Simulation summary

At the vdW-DF-cx level, ScAsSe3 in R3m shows an average volume per atom of 23 Å^3/atom. At the DFT (r2SCAN) level, WRu2 in Pnma shows an average volume per atom of 14 Å^3/atom. When LaTaO4 (Pbca) is measured, the volume is 13.66 Å³/atom (diffraction). According to r2SCANh, lanthanum tantalate in Pbca, No. 61 has an average volume per atom of 14 Å^3/atom. According to r2SCAN+rVV10, Sc4As3Te in Cmmm, No. 65 has an average volume per atom of 21 Å^3/atom. According to DFT (r2SCAN), BaNi9P5 in P6_3/mmc, No. 194 has an average volume per atom of 13 Å^3/atom. According to DFT (r2SCAN), CeFe4Sb12 in Im-3 has an average volume per atom of 22 Å^3/atom. In the lab, TeO2 (P41212) shows a volume of 14.70 Å³/atom (diffraction). At the HSE06+D3 level, alpha-tellurium dioxide in P4_12_12, No. 92 shows an average volume per atom of 14 Å^3/atom. In experiments on SnS (Pnma), the volume is 24.31 Å³/atom (diffraction). According to r2SCAN+rVV10, SnS in P213 has an average volume per atom of 26 Å^3/atom.